Computed values

Compound & Space group & System & Theory & Remark & Result & experiment \\
\hline
CsCl-type CoSi & - & - & WC & - & net magnetic moment 0.24 μB/atom & - \\
NbVCl6 & Fm-3m & - & MS0 & - & volume 28.9 Å³/atom & - \\
KCdCO$_3$F & P$\bar{6}$m2 & P = 3 GPa & r2SCAN & - & volume 13.5 Å³/atom & KCdCO3F (P-6m2) at ambient pressure: volume = 14.44 Å³/atom (293 K, diffraction) \\
PbGa$_2$Se$_2$Te$_2$ & Cccm & - & HISS & - & calculated band gap 2.11 eV & - \\
Ti3SbTe6 & R-3 & on the lattice of Ti3VTe6 & PBEsol & - & density of states within about 0.2 eV of the Fermi level 0.555 states/eV per atom & - \\
Mg2Zn3S2Te3 & R3m & - & WC & - & hole mass (harmonic mean over directions) 0.293 m_e & - \\
Hf5NbAl2C4 & P3m1 & - & PET-OMAD-S (machine-learned potential) & without LO-TO splitting & highest zone-center phonon frequency 622 cm-1 & - \\
ZnAlSbSe & R3m & - & PBEsol & without LO-TO splitting & highest zone-center phonon frequency 344 cm-1 & - \\
MnPd$_2$Al & I4/mmm & - & PBEsol & - & volume 14.0 Å³/atom & - \\
Ni3Si & Pm-3m & - & MACE-MPA-0 (machine-learned potential) & - & bulk modulus 210 GPa & - \\
K$_2$TlBr$_3$ & Immm & - & r2SCAN & - & lowest optical phonon at the zone centre (negative if imaginary) 39.21 cm⁻¹ & - \\
C$_7$H$_3$F$_2$As & P2$_1$/m & - & AK13 & - & mean electron effective mass 5.01 m_e & - \\
FeCoMn$_4$ & P2$_1$/m & - & HSE06 & - & net magnetic moment 3.44 μB/atom & - \\
Ti$_3$Se$_4$ & C2/m & +2.4% [010]/[001] shear strain & r2SCAN-L & doubtful & net magnetic moment 0.03 μB/atom & - \\
CTe$_2$ & P4$_2$/mnm & P = 1 GPa & PBEsol+D3(BJ) & - & volume 26.6 Å³/atom & - \\
Y$_6$ScAlN$_8$ & P2/m & - & r2SCAN & - & lattice constant a 5.856 Å; lattice constant b 3.364 Å; lattice constant c 11.12 Å; density 5.520 g/cm³; mean distance to the nearest neighbour 2.355 Å; β of the conventional cell 99.80 ° & - \\
TiNiSi-type TiPtGe & - & -1.5% (001) biaxial strain & PBEsol & - & energy relative to the unstrained cell 7.184 meV/atom; mean in-plane stress, positive in tension -4.745 GPa & - \\
Mg$_2$ScSbO$_6$ & R3 & - & r2SCAN & doubtful & hole mass (harmonic mean over directions) 2.652 m_e & - \\
BaTa$_4$O$_6$ & P4/mmm & - & HSE06 & doubtful: it includes the strain energy of another functional's geometry & formation energy -2.56 eV/atom & - \\
Sr3CaO4 & Cmmm & - & r2SCAN & - & lattice constant a 7.195 Å; lattice constant b 10.17 Å; lattice constant c 3.595 Å; density 4.635 g/cm³; mean distance to the nearest neighbour 2.518 Å & - \\
CdIn2GeSb4 & I-42m & - & PBEsol & - & volume 32.5 Å³/atom & - \\
Rh$_3$Ni$_3$Ag$_2$Al$_8$ & P4/mmm & - & r2SCAN & - & density 7.092 g/cm³; mean distance to the nearest neighbour 2.573 Å; lattice constant a 4.170 Å; lattice constant c 12.34 Å; mean distance from the Ag site to its 8 nearest neighbours 2.628 Å & - \\
CaIrO3-type Al2O3 & Cmcm & - & LMBJ & - & mean electron effective mass 0.40 m_e & - \\
O1-NiO$_2$ & P$\bar{3}$m1 & uniaxial strain ε = -0.8% along [1$\bar{1}$00] & optB88-vdW & doubtful: it relaxed to a cell whose proportions differ from the given one's by over 8% & hole mass (harmonic mean over directions) 3.350 m_e; energy relative to the unstrained cell 0.553 meV/atom; uniaxial stress, positive in tension -2.432 GPa & - \\
Ru$_2$FeAl & Fm$\bar{3}$m & +1.6% (110) biaxial strain & MACE-MPA-0 (machine-learned potential) & not the ground state & energy relative to the unstrained cell 8.676 meV/atom; mean in-plane stress, positive in tension 6.240 GPa & - \\
In$_2$NAs & R3m & - & r2SCAN & doubtful & mean Fermi velocity 3.851 10⁵ m/s & - \\
Kr & Fm$\bar{3}$m & P = 4.5 GPa & HSE06+D3 & - & volume 32.7 Å³/atom & - \\
HfZrPtS$_6$ & Cm & - & rVV10 & without LO-TO splitting & highest zone-center phonon frequency 344 cm-1 & - \\
Ta$_4$ReTe$_{10}$ & Cm & +1% (001) biaxial strain & r2SCAN+rVV10 & - & density of states within about 0.4 eV of the Fermi level 0.471 states/eV per atom; energy relative to the unstrained cell 1.385 meV/atom; mean in-plane stress, positive in tension 0.861 GPa & - \\
Mo8Cr & I4/mmm & -1% biaxial strain in the (001) plane & HSE12s & - & calculated band gap 0.00 eV & - \\
CoNi4Cu2 & C2/m & - & r2SCAN & - & volume 10.8 Å³/atom & - \\
Mn$_2$AlB$_2$ MAB phase & - & - & optB88-vdW & - & calculated band gap 0.00 eV & band gap = 0 eV (metallic, no gap) \\